orthorhombic ordered Hf0.5Ti0.5O2 [#59] | SCAN (remark: doubtful: it includes the strain energy of another functional's geometry) | ΔH_f: -3.55 eV atom⁻¹; vs experiment: HfTiO4 (orthorhombic alpha-PbO2 type, disordered, Pbcn): formation enthalpy -2034 kJ/mol (powder, 298 K, oxide-melt solution calorimetry with tabulated oxide enthalpies)
triclinic ordered Sn0.25Ge0.25Si0.5O2 [#1], +1.5% uniaxial strain along [001] | r2SCAN (remark: doubtful) | hole effective mass (harmonic mean over directions): 5.991 m₀
trigonal ordered InP0.5Sb0.5 [#156], P3m1 order with 12% unlike pairs | PET-OMat-S (machine-learned potential) | total energy with respect to the P3m1 configuration with 25% unlike-atom pairs: -0.936 meV atom⁻¹
rhombohedral Nb1 W3 [#166] | PBEsol | D(E) averaged from about 0.4 eV below to about 0.4 eV above E_F: 1.064 states/eV per atom
hexagonal close-packed lanthanum metal | r2SCAN (remark: without LO-TO splitting) | maximum zone-center phonon frequency (no LO-TO splitting): 58 cm^-1
trigonal ordered AlP0.5As0.5 [#156], +1.2% shear strain between [1-100] and [0001] | PBEsol (remark: without LO-TO splitting) | maximum zone-center phonon frequency (no LO-TO splitting): 412 cm^-1
BaGeF6 [R-3m] | PBE | mean atomic volume: 14.6 A^3/atom; vs experiment: volume 13.63 Å³/atom (diffraction)
rhombohedral C6 Si5 Sn1 [#146], -1.5% uniaxial strain along [1-100] | PET-OMat-S (machine-learned potential) | mean atomic volume: 11.2 A^3/atom
trigonal C3 Ta2 V1 [#164] | LAK | D(E) averaged from about 0.2 eV below to about 0.2 eV above E_F: 0.385 states/eV per atom
Pb4Se3Te [P4mm] | rev-vdW-DF2 | ΔH_f: -0.51 eV atom⁻¹
hexagonal Hf5 N6 Zr1 [#187], at 16 GPa | LDA | theoretical VBM–CBM gap: 0.00 eV
orthorhombic Li2 Mo1 O6 Ti1 [#25] | CHGNet 0.3.0 (machine-learned potential) (remark: doubtful: it relaxed to a cell whose proportions differ from the given one's by over 8%) | lowest q = 0 optical phonon frequency ν_opt (minus sign if imaginary): 78.13 cm^-1
InGaSeTe [P-6m2], +3.6% uniaxial strain along [11-20], other dimensions held | PBE+D3 | E_strained − E_unstrained: 7.431 meV atom⁻¹ | uniaxial stress σ (positive in tension): 2.069 GPa
orthorhombic As2 Cl2 Na3 V1 [#42], at 1 GPa | PET-OMAD-S+D3(BJ) (machine-learned potential) | mean atomic volume: 21.2 A^3/atom
tetragonal La1 O6 Sc2 Y1 [#121], +1.5% biaxial strain in the (110) plane | PBEsol | a-axis length: 5.597 Å | c-axis length: 8.131 Å | theoretical density: 5.397 g/cm^3 | avg. NN distance r_NN: 2.128 Å | minimum first-shell distance around O: 2.032 Å | largest O–ligand distance in the first coordination shell: 2.102 Å
orthorhombic Fe6 Ga6 Y1 [#71] | PET-OMat-S (machine-learned potential) | mean atomic volume: 14.3 A^3/atom
Cu3Au-type VPt3 | SCAN | ΔH_f: -0.64 eV atom⁻¹; vs experiment: VPt3 (I4/mmm): formation enthalpy -110 kJ/mol (direct synthesis calorimetry at 1473 K)
orthorhombic ordered Sn0.5Ge0.5O2 [#65], +1% biaxial strain in the (001) plane, other dimensions held | PET-MAD-S 1.6 (machine-learned potential) (remark: without LO-TO splitting) | maximum zone-center phonon frequency (no LO-TO splitting): 777 cm^-1
tetragonal Br1 Cs3 I2 [#123], +0.5% biaxial strain in the (001) plane | LDA | electron effective mass: 0.27 m₀
cubic Ge1 O3 Sn1 [#221], on the lattice of GeTiO3 | SevenNet-l3i5 (machine-learned potential) | longitudinal wave speed c_L in a polycrystal: 8.113 km s⁻¹ | transverse acoustic velocity v_T in polycrystalline form: 3.677 km s⁻¹ | Debye temperature derived from elastic moduli: 543.9 K
rhombohedral Ag1 Al1 [#166] | LDA | D(E) averaged from about 0.2 eV below to about 0.2 eV above E_F: 0.331 states/eV per atom | mean carrier speed at the Fermi energy: 9.200 10⁵ m/s | Hill-averaged shear modulus G_H: 33.00 GPa | Young's modulus (Voigt–Reuss–Hill average): 90.60 GPa | elastic stiffness c11: 155.6 GPa | elastic stiffness c12: 108.7 GPa
rocksalt lead(II) selenide [#225], +3% uniaxial strain along [110], other dimensions held | rev-vdW-DF2 | avg. NN distance r_NN: 3.085 Å | minimum first-shell distance around Pb: 3.085 Å | largest Pb–ligand distance in the first coordination shell: 3.131 Å
trigonal C3 Ge1 Si3 Sn1 [#156], at 4.5 GPa | optB86b-vdW | D(E) averaged from about 0.2 eV below to about 0.2 eV above E_F: 0.226 states/eV per atom
hexagonal LiO [P63/mmc], +1% uniaxial strain along [11-20], other dimensions held | PBEsol (remark: without LO-TO splitting) | maximum zone-center phonon frequency (no LO-TO splitting): 829 cm^-1; vs experiment: unstrained LiO (P63/mmc): highest zone-centre phonon 788 cm⁻¹ (powder, Raman)